DFT results

Al2PAs in P-4m2 / PET-OMAD-S (machine-learned potential) / elastic constant C44: 50.35 GPa / Poisson's ratio (Hill average): 0.283 / Vickers hardness (empirical estimate): 5.816 GPa / longitudinal speed of sound in a polycrystal: 6.444 km/s / transverse speed of sound in a polycrystal: 3.543 km/s / elastic Debye temperature: 422.0 K
trigonal NbZr$_{2}$Al$_{3}$N$_{6}$ in P3m1 / HSE06 / theoretical band gap: 0.0 eV
rhombohedral Au$_{6}$CdZrSe$_{6}$ in R3 / PBEsol / elastic constant C33: 39.17 GPa / elastic constant C44: 14.62 GPa / Poisson's ratio (Hill average): 0.286 / longitudinal speed of sound in a polycrystal: 1.750 km/s / transverse speed of sound in a polycrystal: 0.958 km/s / elastic Debye temperature: 109.9 K
rhombohedral TiWCo$_{3}$Al$_{3}$ in R$\bar{3}$m / MACE-MPA-0 (machine-learned potential) / formation energy: -0.2 eV/atom
trigonal niobium hemicarbide (Nb$_{2}$C) in P$\bar{3}$m1, (0001) in-plane biaxial strain of -1% / r2SCAN / volume: 14 Å³/atom
In2GaAlSe6 in R3 / PBEsol / formation energy: -0.5 eV/atom
orthorhombic YFe$_{4}$Ge$_{2}$ in Pnnm / PBE / formation energy: -0.3 eV/atom
Mo2NbN3 in P-6, +0.75% uniaxial strain along [0001] / revTPSS / theoretical band gap: 0.0 eV
rhombohedral CdZrN$_{2}$ in R$\bar{3}$m / PBE (remark: without LO-TO splitting) / highest zone-center phonon: 567 cm-1
face-centered cubic titanium / r2SCAN / volume: 17 Å³/atom [experiment: Ti (P63/mmc): volume 17.64 Å³/atom (diffraction)]
orthorhombic Mg$_{3}$Se$_{2}$S in Cmc2$_{1}$, (010) in-plane biaxial strain of +0.5% / PBEsol / longest distance from S to its first shell of neighbours: 2.459 Å / strain normal to the (010) plane: -0.557 %
monoclinic AgP$_{2}$SbSe$_{6}$ in C2 / PBEsol+D3 / theoretical smallest direct gap: 1.047 eV